r2SCANh predicts that rock-salt ytterbium(II) telluride has a computed smallest valence-to-conduction band separation at the same k-point of 0.76 eV.
vdW-DF3-opt2 predicts that eta′-Cu₆Sn₅ has an incompressibility of 85 GPa. Experimentally, it has a bulk modulus of 84.4 GPa (ultrasonic pulse-echo).